## CuZn (space group No. 59)
GGA-PBEsol results
bulk modulus: 132 GPa
measured: CuZn (Pm-3m): bulk modulus = 116.2 GPa (298 K, adiabatic)

## TaCu (space group No. 11)
GGA-PBEsol results
remark: doubtful: it relaxed to a cell whose proportions differ from the given one's by over 8%
bulk modulus: 193 GPa

## LaCeCu2Ge2 (space group No. 187)
MACE-MPA-0 (machine-learned potential) results
bulk modulus: 68 GPa

## WN (space group P63mc)
PET-OMAD-S (machine-learned potential) results
bulk modulus: 312 GPa
measured: WN (P-6m2): bulk modulus = 342 GPa (powder, hydrostatic volume compression)

## LaTlS2 (space group R-3m)
GGA-PBEsol results
bulk modulus: 46 GPa

## KAsN2 (space group No. 227)
PET-OMAD-S (machine-learned potential) results
bulk modulus: 88 GPa

## LiInGeS4 (space group No. 82)
GGA-PBEsol results
bulk modulus: 27 GPa

## Ir5Ni3 (space group No. 65)
SevenNet-0 (machine-learned potential) results
bulk modulus: 300 GPa

## Li2MgCoN2 (space group No. 160)
PET-OMat-S (machine-learned potential) results
remark: not the ground state
bulk modulus: 105 GPa

## TaTiIr6 (space group No. 187)
MACE-MPA-0 (machine-learned potential) results
bulk modulus: 346 GPa

## Ti2Al2C3 (space group No. 12)
MACE-MPA-0 (machine-learned potential) results
bulk modulus: 152 GPa

## MgInAlTe4 (space group I-4)
GGA-PBEsol results
bulk modulus: 27 GPa

## Ti5Nb (space group Amm2)
SevenNet-0 (machine-learned potential) results
remark: doubtful
bulk modulus: 114 GPa

## Ti5W4Al (space group No. 123)
GGA-PBEsol results
bulk modulus: 178 GPa

## Ti3W5 (space group No. 229)
HSE results
bulk modulus: 235 GPa

## La8Hg2Ag (space group No. 12)
PET-MAD-S 1.6 (machine-learned potential) results
remark: doubtful: it relaxed to a cell whose proportions differ from the given one's by over 8%
bulk modulus: 37 GPa

## C2H7ClN4O4Se (space group No. 2)
rVV10 results
bulk modulus: 18 GPa

## Nb6AlSnC2 (space group No. 225)
MACE-MPA-0 (machine-learned potential) results
bulk modulus: 180 GPa

## AgNi2InSb (space group No. 156)
r²SCAN results
bulk modulus: 115 GPa

## In4C3 (space group No. 166)
r²SCAN results
bulk modulus: 108 GPa

## Cs2RhF6 (space group No. 164)
GGA-PBEsol results
bulk modulus: 21 GPa

## Ca3CdO (space group No. 221)
HSE results
bulk modulus: 48 GPa

## ZrSeS4 (space group No. 10)
r²SCAN+D3(BJ) results
bulk modulus: 37 GPa

## MgTi3Fe4 (space group No. 166)
EAM (force field) results
bulk modulus: 139 GPa

## TiCoGe (space group No. 62)
PET-OMat-S (machine-learned potential) results
bulk modulus: 156 GPa

## Ni2AuAgSb4 (space group P2/m)
GGA-PBEsol results
bulk modulus: 103 GPa

## SrLi2Pt (space group No. 63)
PET-OMat-S (machine-learned potential) results
bulk modulus: 31 GPa

## Mn2Hf2CSi2 (space group No. 139)
GGA-PBEsol results
bulk modulus: 200 GPa

## Rh5Co (space group No. 65)
SevenNet-0 (machine-learned potential) results
bulk modulus: 253 GPa

## CoRuAl (space group No. 156), fixed CoAgAl cell
GGA-PBEsol results
bulk modulus: 112 GPa

## Ni3AgSb2Bi (space group No. 8)
MACE-MPA-0 (machine-learned potential) results
bulk modulus: 83 GPa

## IrMn8 (space group No. 139), fixed IrNi8 cell
GGA-PBEsol results
bulk modulus: 310 GPa